{"compound": "Zn3Ag2", "space_group": "#12", "method": "r2SCAN+rVV10", "average volume per atom [Å³/atom]": 15.0}
{"compound": "Mo2AlKO8", "space_group": "#164", "method": "r²SCAN", "average volume per atom [Å³/atom]": 15.6}
{"compound": "PtPdTe3", "space_group": "#166", "method": "r²SCAN", "average volume per atom [Å³/atom]": 24.5}
{"compound": "molysite (FeCl3)", "method": "r2SCAN+U+rVV10", "average volume per atom [Å³/atom]": 23.1, "expt.": "volume = 23.04 Å³/atom (diffraction)"}
{"compound": "Sn4Na3S8", "space_group": "#10", "method": "r2SCAN+rVV10", "average volume per atom [Å³/atom]": 23.1}
{"compound": "BiIrZr", "space_group": "#216", "method": "r²SCAN", "average volume per atom [Å³/atom]": 22.3}
{"compound": "Al4Sb3As", "space_group": "#215", "method": "r2SCAN+rVV10", "average volume per atom [Å³/atom]": 27.5}
{"compound": "SnMgAsP", "space_group": "#24", "method": "r2SCANh", "average volume per atom [Å³/atom]": 26.1}
{"compound": "GaLa4Si3", "space_group": "#25", "method": "r²SCAN", "average volume per atom [Å³/atom]": 26.5}
{"compound": "Sc3AlB4", "space_group": "Pmmm", "method": "r²SCAN", "average volume per atom [Å³/atom]": 12.2}
{"compound": "DyBi", "space_group": "Fm-3m", "method": "r²SCAN", "average volume per atom [Å³/atom]": 31.2}
{"compound": "InScTe3", "space_group": "#36", "method": "r2SCAN+rVV10", "average volume per atom [Å³/atom]": 33.0}